[r2SCAN+D3(BJ)] triclinic C₈H₅ClN₂O₆ [P1̄]: cell volume per atom = 11 Å³/atom; vs experiment: volume 11.34 Å³/atom (93 K, diffraction)
[hybrid DFT (HSE06)] tetragonal Pb₂ZnS₃ [I4/mmm]: effective mass of electrons = 0.23 m_e
[DFT (r2SCAN)] tetragonal Sc₂PdRh [P4/mmm]: DOS near EF (about ±0.4 eV) = 0.444 states/eV per atom
[DFT-PBEsol] BiS2 [C2/m], at 2 GPa: calculated band gap Eg = 0.8 eV; vs experiment: BiS2 (monoclinic high-pressure phase, C2/m): band gap 1.1 eV (powder, UV-Vis-NIR spectroscopy)
[r2SCAN+rVV10] FeSbO4 [I41/a], at 6 GPa: total magnetic moment per atom = 0.8 μB per atom
[hybrid DFT (HSE06)] TiSi2-type RuAl₂, under biaxial strain of +1% in the (001) plane: calculated band gap Eg = 0.6 eV; vs experiment: unstrained RuAl2 (Fddd): band gap 0.3 eV (polycrystal, 95% dense, Arrhenius fit of resistivity above 500 K)
[MACE-MPA-0 (machine-learned potential)] tetragonal Lu₂NBi [P4/nmm]: cell volume per atom = 22 Å³/atom
[r2SCAN+D3(BJ)] orthorhombic carbon bisulfide [Pbcn]: cell volume per atom = 26 Å³/atom